First-principles data

At the rVV10 level, Sn2TiTe6 (P-3m1) (remark: without LO-TO splitting) shows a highest zone-center phonon of 213 cm⁻¹.
According to hybrid DFT (HSE06), Al2CaSe4 (Cccm, orthorhombic) (remark: without LO-TO splitting) has a highest zone-center phonon of 439 cm⁻¹.
According to PET-OMAD-S+D3(BJ) (machine-learned potential), Ga2SSe2 (Cc, monoclinic) (remark: without LO-TO splitting) has a highest zone-center phonon of 383 cm⁻¹.
At the DFT-PBEsol level, Ca2OTe (P4/nmm, tetragonal) (remark: without LO-TO splitting) shows a highest zone-center phonon of 419 cm⁻¹.
According to DFT (r2SCAN), AgBiIn2NiSb (C2, monoclinic) (remark: without LO-TO splitting) has a highest zone-center phonon of 150 cm⁻¹.
At the r²SCAN+D3(BJ) level, RbScO2 (I-42d) (at 3 GPa) (remark: without LO-TO splitting) shows a highest zone-center phonon of 754 cm⁻¹.
According to MACE-MPA-0 (machine-learned potential), CaMg3H4As4 (P2) (remark: without LO-TO splitting) has a highest zone-center phonon of 1937 cm⁻¹.
According to DFT (r2SCAN), Li3ClI2 (Imm2) (+1.5% biaxial strain in the (001) plane, other dimensions held) (remark: without LO-TO splitting) has a highest zone-center phonon of 341 cm⁻¹.
According to DFT-PBEsol, HfTiAl2 (P4/mmm) (+4.5% shear strain between [001] and [110]) (remark: without LO-TO splitting) has a highest zone-center phonon of 324 cm⁻¹.
At the DFT (r2SCAN) level, F6Tl2Zr (P-3m1, trigonal) (+1% (0001) biaxial strain) (remark: without LO-TO splitting) shows a highest zone-center phonon of 568 cm⁻¹.
According to HSE12s, SrHg2In2 (I4/mmm) (remark: without LO-TO splitting) has a highest zone-center phonon of 123 cm⁻¹.
According to DFT-PBEsol, Nb2NiSi2 (P4/mbm, tetragonal) (remark: without LO-TO splitting) has a highest zone-center phonon of 514 cm⁻¹.
At the DFT (r2SCAN) level, Sc7In (Fm-3m) (remark: without LO-TO splitting) shows a highest zone-center phonon of 233 cm⁻¹.
At the DFT-PBEsol level, PbPt3Si2Ti3 (Imm2, orthorhombic) (remark: without LO-TO splitting) shows a highest zone-center phonon of 347 cm⁻¹.
According to DFT (r2SCAN), Al3Cu2Rh (Cmmm, orthorhombic) (remark: without LO-TO splitting) has a highest zone-center phonon of 345 cm⁻¹.
According to DFT-PBEsol, AlGa2N2P (Imm2, orthorhombic) (remark: without LO-TO splitting) has a highest zone-center phonon of 652 cm⁻¹.
At the DFT (r2SCAN) level, Al2As4In3Sb (R3m, rhombohedral) (remark: without LO-TO splitting) shows a highest zone-center phonon of 362 cm⁻¹.
At the DFT (r2SCAN) level, BiCsF6Rb2 (R3, rhombohedral) (+0.5% (0001) biaxial strain) (remark: without LO-TO splitting) shows a highest zone-center phonon of 426 cm⁻¹.
At the DFT-PBEsol level, AlGa2Ta (I4/mmm, tetragonal) (remark: without LO-TO splitting) shows a highest zone-center phonon of 338 cm⁻¹.
At the vdW-DF3-opt1 level, TlSe-type InGaTe2 (I4/mcm) (+2% biaxial strain in the (110) plane) (remark: without LO-TO splitting) shows a highest zone-center phonon of 212 cm⁻¹.
According to DFT (r2SCAN), PtCu3 (Pm-3m) (+2% uniaxial strain along [110]) (remark: without LO-TO splitting) has a highest zone-center phonon of 233 cm⁻¹.
In the lab, SiC (3-layer polytype, F-43m) shows a highest zone-centre phonon of 795 cm⁻¹ (Raman). At the DFT (r2SCAN) level, 2H-carborundum (remark: without LO-TO splitting) shows a highest zone-center phonon of 848 cm⁻¹.
At the PET-OMat-S (machine-learned potential) level, Ti3Zn (I4/mmm, tetragonal) (remark: without LO-TO splitting) shows a highest zone-center phonon of 273 cm⁻¹.
At the HISS level, nickel disilicide (NiSi2) (Fm-3m, cubic) (-2.25% (110) biaxial strain) (remark: without LO-TO splitting) shows a highest zone-center phonon of 388 cm⁻¹.
At the DFT-PBEsol level, Ba2InPO6 (Fm-3m) (+0.75% biaxial strain in the (001) plane) (remark: without LO-TO splitting) shows a highest zone-center phonon of 729 cm⁻¹.
At the rVV10 level, HfPt4Se9Te (P3m1, trigonal) (+2.4% (0001) biaxial strain, out-of-plane dimension fixed) (remark: without LO-TO splitting) shows a highest zone-center phonon of 206 cm⁻¹.
According to DFT-PBEsol, BaLi2S2 (I4/mmm, tetragonal) (remark: without LO-TO splitting) has a highest zone-center phonon of 429 cm⁻¹.
According to hybrid DFT (HSE06), hafnium digermanide (HfGe2) (P6222, hexagonal) (remark: without LO-TO splitting) has a highest zone-center phonon of 224 cm⁻¹.
According to DFT-PBEsol, KCdSbBrCl5 (P1) (remark: without LO-TO splitting) has a highest zone-center phonon of 238 cm⁻¹.
According to DFT (r2SCAN), Cu2ZnSiS4 (Pc) (-0.75% biaxial strain in the (001) plane) (remark: without LO-TO splitting) has a highest zone-center phonon of 518 cm⁻¹.
According to SevenNet-0 (machine-learned potential), Mg2AlNbO6 (Fm-3m) (remark: without LO-TO splitting) has a highest zone-center phonon of 974 cm⁻¹.
At the hybrid DFT (HSE06) level, Ag2Pd3Zn (P4/mmm, tetragonal) (remark: without LO-TO splitting) shows a highest zone-center phonon of 207 cm⁻¹.